Simulation summary

crystal	space group	case	theory	result	expt.
CsCuO	Cmcm	temperature: 300	Boltzmann equation in PET-MAD, on a structure that the potential relaxed and DFT didn't	fractional contribution of the wave-like channel to κph at T = 300 K from the BTE using a machine-learning potential (MLP) 11.71 %; 4ph share of the total scattering rate of heat-carrying phonons at 300 K (phonon BTE with an ML potential) 20.9 %; cutoff MFP giving half of the total lattice thermal conductivity at 300 K by the BTE with a machine-learned force field 2.6 nm; a-axis lattice thermal conductivity at 300 K (BTE, machine-learned potential) 0.75 W/(m K); b-axis lattice thermal conductivity at 300 K (machine-learned interatomic potential, phonon BTE) 0.51 W/(m K); MLIP-based BTE lattice thermal conductivity along c at 300 K 1.87 W/(m K)	-
orthorhombic Au2SnSb	Pmn2_1	-	r2SCAN	elastic shear modulus 23 GPa; Young's modulus of elasticity 64 GPa	-
tetragonal Ga2MoO6	P4_2/mnm	-	r2SCAN, of the electrons alone, at long wavelengths	optical anisotropy Δn 0.161; refr. index 2.447	-
tetragonal CuZn3Ga2	P4/mmm	-	r2SCAN	net magnetization 0.00 μB per atom	-
triclinic Bi7Pt10O24	P1	-	r2SCAN	ρ 11.72 g/cm3; energy relative to the most stable decomposition products 45 meV per atom; cohesive energy 4.31 eV/atom; DOS at EF 0.38 per eV per atom	-
pyrite-type CdS2	Pa-3	-	r2SCAN	E_f -0.49 eV/atom	-
trigonal TlBi	P3m1	-	r2SCAN+rVV10	net magnetization 0.00 μB per atom	-
rhombohedral CaCuZn2	R-3m	-	a learned potential, on a structure that the potential relaxed and DFT didn't	volume of the MLFF-optimized structure without DFT optimization 19.89 A^3/atom; ΔEf with both energy and relaxation from an ML potential instead of DFT -0.148 eV/atom; MLP-predicted formation energy with respect to competing phases for a structure relaxed by the MLP only, without DFT 68 meV per atom	-
Zr(SeO3)2	Pa-3	-	r2SCAN+rVV10	volume per atom 17.1 A^3/atom	-
rhombohedral yttrium oxide fluoride	-	element: F	r2SCAN-L	average nuclear shielding constant of fluorine-19 234 ppm; spread in fluorine-19 nuclear shielding constants among sites 0 ppm	-
orthorhombic LaTa3O9	Pmmm	-	r2SCAN	volume per atom 14.1 A^3/atom	LaTa3O9 (Pnma): volume = 12.11 Å³/atom (diffraction)
C15 Laves phase BaPd2	Fd-3m	-	r2SCAN	net magnetization 0.00 μB per atom	-